Task: estimate the r2SCAN meta-GGA result for BeMg3S2Se2 (space group R3m).
Answer: V/N 22.1 Å3/atom

As measured, unstrained NbCo2 (Fd-3m) has a volume of 12.95 Å³/atom (diffraction).
Task: estimate the DFT (PBEsol) result for NbCo2 (space group P63/mmc) (-0.8% biaxial strain in the (0001) plane).
Answer: V/N 12.1 Å3/atom

Measurements on unstrained TaSe2 (P63/mmc) find a volume of 21.67 Å³/atom (diffraction).
Task: estimate the HSE06+D3(BJ) result for TaSe2 (space group Fmm2) (-2% biaxial strain in the (010) plane).
Answer: V/N 20.0 Å3/atom

Task: estimate the r2SCAN meta-GGA result for Sc$_2$BiSb (space group P3m1, No. 156) (P3m1 ordering, 25% unlike pairs).
Answer: V/N 26.6 Å3/atom

Task: estimate the rev-vdW-DF2 result for ordered MoS$_{0.5}$SeTe$_{0.5}$ (space group P3m1, No. 156) (+3% isotropic strain within the (0001) plane).
Answer: V/N 21.9 Å3/atom

Q: What does r2SCAN meta-GGA give for MnGa$_2$SbO$_8$ (space group Cmmm, No. 65)?
A: The V/N is 10.2 Å3/atom.

Experimentally, LuB2C2 (P4/mbm) has a volume of 9.76 Å³/atom (diffraction).
Task: estimate the PET-MAD-S 1.6 (machine-learned potential) result for LuB2C2 (space group P4/mbm).
Answer: V/N 9.8 Å3/atom

Q: What does MACE-MPA-0 (machine-learned potential) give for Mo$_4$AuGeC$_2$ (space group P$\bar{6}$m2, No. 187)?
A: The V/N is 13.3 Å3/atom.

Q: What does DFT (PBEsol) give for ScIrCoB$_2$ (space group I$\bar{4}$m2, No. 119)?
A: The V/N is 11.0 Å3/atom.

Task: estimate the AM05 result for Pt$_2$Ni$_3$Pb$_4$ (space group P3m1, No. 156).
Answer: V/N 18.9 Å3/atom

Q: What does SevenNet-l3i5 (machine-learned potential) give for Mg$_2$RhCuO$_6$ (space group R3, No. 146) (ε_[11$\bar{2}$0] = +3%, uniaxial)?
A: The V/N is 10.4 Å3/atom.

Q: What does SevenNet-0 (machine-learned potential) give for Ir$_3$Ni$_2$GeSi$_4$ (space group Amm2, No. 38)?
A: The V/N is 14.1 Å3/atom.

Task: estimate the PET-OMat-S (machine-learned potential) result for CaAl$_2$Te$_4$ (space group I422, No. 97).
Answer: V/N 32.3 Å3/atom

Task: estimate the r2SCAN meta-GGA result for Co$_2$Cu$_3$NiAl$_6$ (space group Pm, No. 6) (ε_[001] = +4.5%, uniaxial).
Answer: V/N 12.4 Å3/atom

Q: What does DFT (PBEsol) give for NbPtPb (space group P-62m)?
A: The V/N is 18.6 Å3/atom.

When S (Fddd) at ambient pressure is measured, the volume is 25.32 Å³/atom (diffraction).
Q: What does HSE06+D3 give for S (space group P21/c) (at 1.5 GPa)?
A: The V/N is 24.0 Å3/atom.

Q: What does DFT (PBEsol) give for Be$_3$ZnS$_3$Te (space group Pm, No. 6)?
A: The V/N is 17.4 Å3/atom.

Q: What does r2SCAN+D3(BJ) give for ordered MoS$_{0.5}$Se$_{1.5}$ (space group P3m1, No. 156) (+1.5% isotropic strain within the (0001) plane)?
A: The V/N is 20.2 Å3/atom.

Task: estimate the rVV10 result for C$_2$H$_4$P$_4$ (space group Cc, No. 9) (at 1.5 gigapascals).
Answer: V/N 14.5 Å3/atom

Task: estimate the vdW-DF-cx result for iron palladium (FePd) (space group Pm$\bar{3}$m, No. 221) (remark: not the ground state).
Answer: V/N 13.6 Å3/atom

Q: What does DFT (PBEsol) give for Co$_2$Ag (space group I4/mcm, No. 140)?
A: The V/N is 13.8 Å3/atom.

Q: What does DFT (PBEsol) give for PdCuPSeS (space group Cmc2$_1$, No. 36)?
A: The V/N is 17.3 Å3/atom.

Q: What does HSE06+D3 give for ordered Sb$_2$S$_{0.5}$Se$_{1.5}$Te (space group R3m, No. 160) (-1% isotropic strain within the (0001) plane)?
A: The V/N is 27.9 Å3/atom.

Q: What does r2SCAN meta-GGA give for TiNbGe$_2$Si$_2$ (space group C2, No. 5)?
A: The V/N is 15.1 Å3/atom.

Task: estimate the DFT (PBEsol) result for TiVO$_4$ (space group Cmmm, No. 65).
Answer: V/N 10.0 Å3/atom

Q: What does r2SCAN meta-GGA give for Mo$_5$W$_4$Al (space group P4/mmm, No. 123)?
A: The V/N is 15.7 Å3/atom.

As measured, UAs (Fm-3m) has a volume of 23.96 Å³/atom (diffraction).
Q: What does DFT-LDA give for uranium arsenide (UAs) (space group P6$_3$/mmc, No. 194) (starting prototype: NiAs)?
A: The V/N is 22.7 Å3/atom.

Task: estimate the rVV10 result for MoSe2 (space group C2/m).
Answer: V/N 21.6 Å3/atom

Task: estimate the r2SCAN meta-GGA result for NbFe$_2$ (space group Fd$\bar{3}$m, No. 227).
Answer: V/N 13.6 Å3/atom

Q: What does GFN1-xTB (tight binding) give for GaAl4As5 (space group I-4m2) (-1% uniaxial strain along [110])?
A: The V/N is 22.1 Å3/atom.

Task: estimate the DFT (PBEsol) result for MoRu$_6$ (space group C2/m, No. 12).
Answer: V/N 13.6 Å3/atom

Task: estimate the PET-OMAD-S (machine-learned potential) result for Pd5SnP (space group P4/mmm).
Answer: V/N 15.3 Å3/atom